Calculated properties

formula & symmetry & method & remark & result & measured \\
\hline
CaTi2O4-type magnesium chromite & - & B3LYP & in its own antiferromagnetic order & magnetization M 0.00 μ_B/atom & - \\
cubic lanthanum osmium antimonide LaOs$_{4}$Sb$_{12}$ & Im$\bar{3}$, No. 204 & BLYP & - & sound velocity, longitudinal 4.02 km/s; shear wave velocity 2.31 km/s; θ$_{D}$ 256 K & Debye temperature = 270 K (single crystal, calorimetric, relaxation calorimetry) \\